Calculated properties

crystal	symmetry	observed	theory	result
C4H5CuN2S3	P2_1/c	-	r2SCAN+rVV10	n(H 1s) per atom summed over filled states 0.6; mean energy of the filled hydrogen 1s states measured from the valence band edge -6.80 eV; n(S 3p) per atom summed over filled states 4.2; mean energy of the filled sulfur 3p states measured from the valence band edge -3.83 eV
VMn	Pm-3m	-	r²SCAN	bulk modulus B 89 GPa
CaGeSi	R-3m	-	r²SCAN	G-modulus 39.6 GPa; Young's modulus E 98.0 GPa; Poisson's ratio 0.24; density 3.47 g/cm^3; modulus of hydrostatic compression 61.0 GPa; universal anisotropy index A^U 0.55
CsAgTc2O8	C2/m	-	r²SCAN	ΔE(VB1–VB2) 0.45 eV
Bi2CdO2Se2	P42/nmc	-	r2SCAN shifted to the HSE06 gap	calculated offset of the absorption onset above the band gap 0.38 eV; lowest photon energy with direct absorption coefficient α_dir ≥ 10 μm⁻¹ 2.86 eV; α_dir(589 nm) 0.57 per μm; ideal solar cell efficiency for a 0.5 μm thick absorber with direct absorption only 15.4 %
V2ZnC	R3m	-	r²SCAN	elastic stiffness C11 320 GPa; elastic stiffness C12 115 GPa; elastic stiffness C13 100 GPa; elastic stiffness C33 291 GPa; elastic stiffness C44 97.8 GPa; elastic stiffness C14 -12.3 GPa
RaMn(SO4)2	C2/m	-	r2SCAN+U	mean atomic volume 15 Å^3/atom
Mg6Pt5	Cmmm	-	r²SCAN	imaginary part of the interband dielectric function at 3 eV 8.2; imaginary part of the interband dielectric function at 5 eV 4.3
Rb2CaCd2O4	C2/m	-	r²SCAN	density of states effective mass for electrons 0.48 m0; electron effective density of states (Nc) at room temperature 8.4e+18 cm^-3; energy offset of the second conduction band from the first 2.29 eV; hole mass 3.2 m0; density-of-states mass md* for holes 5.1 m0; valence band effective density of states Nv at room temperature 2.9e+20 cm^-3
NaAs4O6Br	Pnma	-	r2SCAN+rVV10	⟨q_Bader⟩(Na) 0.90 e; ⟨q_Bader⟩(As) 1.79 e; ⟨q_Bader⟩(O) -1.23 e; ⟨q_Bader⟩(Br) -0.68 e
MnOs2O8	P-1	-	r2SCAN+rVV10	density of states effective mass for electrons 3.5 m0; electron effective density of states (Nc) at room temperature 1.6e+20 cm^-3; energy of the next same-spin conduction band above the lowest conduction band 0.20 eV; hole mass 0.75 m0; density-of-states mass md* for holes 1.1 m0; valence band effective density of states Nv at room temperature 2.7e+19 cm^-3
Ca3NiGa3	C2/m	-	r²SCAN	product of resistivity and electron mean free path along the least favourable axis 57.2 ×10⁻¹⁶ Ω m²
SrIr3	R-3m	-	r²SCAN	density 14.8 g/cm^3
ScIrPtSn	F-43m	-	r²SCAN	mean atomic volume 17 Å^3/atom
GaAm2SbO7	Imma	-	r2SCAN shifted to the HSE06 gap	calculated offset of the absorption onset above the band gap 0.04 eV; lowest photon energy with direct absorption coefficient α_dir ≥ 10 μm⁻¹ 2.56 eV; α_dir(589 nm) 0.00 per μm; ideal solar cell efficiency for a 0.5 μm thick absorber with direct absorption only 17.0 %
NiAu7Zn4	P-1	-	r²SCAN	electronic density of states at the Fermi level N(EF) 0.28 per eV per atom
C6H4ClN3O4	P2_1	-	r2SCAN+rVV10	average volume of carbon atoms by Bader partitioning 8.9 Å³; average volume of hydrogen atoms by Bader partitioning 3.8 Å³; average volume of oxygen atoms by Bader partitioning 16.0 Å³; average volume of nitrogen atoms by Bader partitioning 9.9 Å³; average volume of chlorine atoms by Bader partitioning 27.8 Å³
Na4CoTeO6	P2/c	-	HSE	maximum absolute site-projected moment within Co spheres 2.62 μ_B
Ba3Sn2O7	Cmmm	-	r2SCAN+rVV10	shortest Sn–O distance 2.03 Å; shortest Ba–O distance 2.81 Å
Ta4Mo	I4/mmm	-	r²SCAN	principal EFG component Vzz at the Mo site -1.48 ×10²¹ V/m²; Mo quadrupolar asymmetry parameter ηQ 0.00; size of the Mo NMR quadrupolar coupling CQ 0.787 MHz; highest ν_NQR(Mo) 0.236 MHz
Y2NiCu3	Pmm2	-	r²SCAN	⟨q_Bader⟩(Y) 1.69 e; ⟨q_Bader⟩(Ni) -0.97 e; ⟨q_Bader⟩(Cu) -0.80 e
C24H20N4	I-42m	-	r2SCAN+rVV10	bulk modulus B 14 GPa
Sr2CuPdO4	P4/mmm	-	HSE	calculated direct gap Eg^dir 1.90 eV
CsCr3S5	C2/m	-	r²SCAN	average volume of cesium atoms by Bader partitioning 32.8 Å³; average volume of chromium atoms by Bader partitioning 9.7 Å³; average volume of sulfur atoms by Bader partitioning 24.0 Å³
SrPb2O2Te	P2_1/m	-	r2SCAN+rVV10	mh* along b 0.49 m0; hole mass 18° off [101] 0.85 m0; hole mass 17° off [10−1] 1.2 m0
C4H5N9Zn	P21/c	volume 11.71 Å³/atom (296 K, diffraction)	r2SCAN+rVV10	mean atomic volume 11 Å^3/atom
Na2LiUO4	I4/mmm	-	r2SCAN+U	total magnetic moment per atom 0.0 μ_B/atom
Cs2CeS3	Cmcm	-	r2SCAN + spin-orbit coupling	r2SCAN Eg w/ SOC 1.25 eV
LiPd2Au5	I4/mmm	-	r²SCAN	electronic density of states at the Fermi level N(EF) 0.28 per eV per atom
C7H14NNaO9P2	P-1	-	r2SCAN+rVV10	shortest Na–O distance 2.24 Å
Sc3Zr5N8	R-3m	-	r²SCAN	⟨q_Bader⟩(Sc) 1.79 e; ⟨q_Bader⟩(Zr) 2.05 e; ⟨q_Bader⟩(N) -1.95 e
C17H10Br2F2N6	P2_1/m	-	r2SCAN+rVV10	shortest C–H distance 1.08 Å; shortest N–N distance 1.29 Å; shortest C–F distance 1.33 Å; shortest C–N distance 1.36 Å; shortest C–C distance 1.38 Å; shortest C–Br distance 1.90 Å